## monoclinic Mg3Pt2Al4 [C2/m]
BEEF-vdW results
V/N: 17 Å^3/atom

## monoclinic BaSrAl2F10 [C2]
rSCAN results
remark: doubtful: it includes the strain energy of another functional's geometry
enthalpy of formation: -4.0 eV/atom

## rhombohedral Mg3Ga2O6 [R3m]
optPBE-vdW results
CBM effective mass: 0.30 m₀

## rhombohedral ZnGeN2 [R3m]
PET-OMAD-S (machine-learned potential) results
remark: without LO-TO splitting
maximum zone-center phonon frequency (no LO-TO splitting): 764 cm-1
experiment: ZnGeN2 (Pna21): highest zone-centre phonon 785.9 cm⁻¹ (single crystal, polarized micro-Raman)

## monoclinic CuNbS3 [P21/m]
rev-vdW-DF2 results
enthalpy of formation: -0.8 eV/atom

## trigonal WV3S2Se6 [P3m1]
rev-vdW-DF2 results
DOS within ~0.4 eV of E_F: 0.449 states/eV per atom
electron spin polarization in an energy window around E_F: -16.38 %
largest local magnetic moment (spin contribution): 0.821 μ_B

## cubic Ne [Fm-3m]
PET-OMat-S+D3(BJ) (machine-learned potential) results
modulus of rigidity (Hill average): 8.54 GPa
Young's modulus (Voigt–Reuss–Hill average): 21.44 GPa
C11: 21.98 GPa
C12: 10.93 GPa
C44: 11.43 GPa
Poisson's ratio ν_H in the Hill approximation: 0.256

## trigonal Fe7Mn3 [P3m1], +6.75% shear strain between [0001] and [11-20]
SOGGA results
computed VBM–CBM gap: 0.0 eV

## trigonal Ba3SrRh2O9 [P-3m1]
v2-sregTM results
magnetization M: 0.3 μB/atom

## monoclinic Mg5B3O9F [Cm]
r2SCAN results
computed lowest direct bandgap: 5.118 eV

## tetragonal Rb2Cu2TiS4 [P42/mcm], +0.5% biaxial strain in the (001) plane
PBEsol results
remark: doubtful
harmonic mean of the directional hole effective masses: 1.176 m₀

## trigonal ZnAsP [P3m1]
r2SCAN results
density: 5.451 g/cc
average nearest-neighbor distance: 2.521 Å
lattice parameter a: 3.537 Å
length of lattice vector c: 4.815 Å
average As-site bond length (6 nearest neighbors): 2.615 Å

## rhombohedral CdSc2SnO6 [R3], +1% uniaxial strain along [0001]
PBEsol results
median of the energy distribution of optical transitions: 7.422 eV
strain energy E_s: 0.531 meV atom⁻¹
applied uniaxial stress (σ > 0 for tension): 1.631 GPa

## trigonal InGa4AlN6 [P3], -1.5% uniaxial strain along [0001], other dimensions held
HSE06 results
computed lowest direct bandgap: 3.110 eV
median of the energy distribution of optical transitions: 9.068 eV

## cubic Sr3SnS4 [Pm-3m]
TASK results
harmonic mean of the directional hole effective masses: 0.080 m₀

## monoclinic Pt2GaSi [P21/m]
r²SCAN-L results
DOS within ~0.2 eV of E_F: 0.227 states/eV per atom

## tetragonal WC [P4/nmm]
r2SCAN results
DOS within ~0.2 eV of E_F: 0.463 states/eV per atom
avg. Fermi velocity v_F: 7.366 10⁵ m/s

## FeNi3Ag [Cmcm]
PET-OMat-S (machine-learned potential) results
remark: without LO-TO splitting
maximum zone-center phonon frequency (no LO-TO splitting): 254 cm-1

## tetragonal HfZr4Hg [P4/mmm], on the lattice of HfZr4Zn
WC results
DOS within ~0.2 eV of E_F: 1.063 states/eV per atom

## cubic Hf3NbN [Pm-3m]
PET-OMat-S (machine-learned potential) results
V/N: 18 Å^3/atom

## orthorhombic HfZr3Mo2Si4 [Amm2], +2% biaxial strain in the (001) plane
rMS-RPBEl results
computed VBM–CBM gap: 0.0 eV

## rhombohedral Sb2B3N3P2 [R3m]
r²SCAN+rVV10 results
enthalpy of formation: 0.1 eV/atom

## tetragonal TiMoIr4Ag2 [P-4m2]
SevenNet-0 (machine-learned potential) results
remark: without LO-TO splitting
maximum zone-center phonon frequency (no LO-TO splitting): 182 cm-1

## tetragonal Li2BaSiO4 [I-42m], -2% biaxial strain in the (100) plane
B3PW91 results
computed VBM–CBM gap: 6.8 eV

## cinnabar-type HgTe, -1.2% uniaxial strain along [0001]
r2SCAN results
V/N: 33 Å^3/atom
experiment: unstrained HgTe (F-43m): volume 34.01 Å³/atom (diffraction)

## L12 VPd3, -0.5% biaxial strain in the (001) plane
WC results
DOS within ~0.2 eV of E_F: 1.195 states/eV per atom
electron spin polarization in an energy window around E_F: 88.32 %
largest local magnetic moment (spin contribution): 1.341 μ_B

## tetragonal FeCoPt2 [P4/mmm]
LDA results
magnetization M: 1.3 μB/atom

## tetragonal Cu2NiSn [P4/mmm]
CHGNet 0.3.0 (machine-learned potential) results
V/N: 14 Å^3/atom
experiment: Cu2NiSn (Fm-3m): volume 13.26 Å³/atom (diffraction)

## orthorhombic Ni2In [Pnma], +1% uniaxial strain along [001]
PBEsol results
computed VBM–CBM gap: 0.0 eV

## In3Ga3Sb2As4 [P3m1]
BLYP results
V/N: 31 Å^3/atom

## hexagonal Y2TeS [P63/mmc]
PBEsol results
V/N: 24 Å^3/atom

## tetragonal Ti6RuRh [I4/mmm]
MS-PBEl results
DOS within ~0.2 eV of E_F: 1.173 states/eV per atom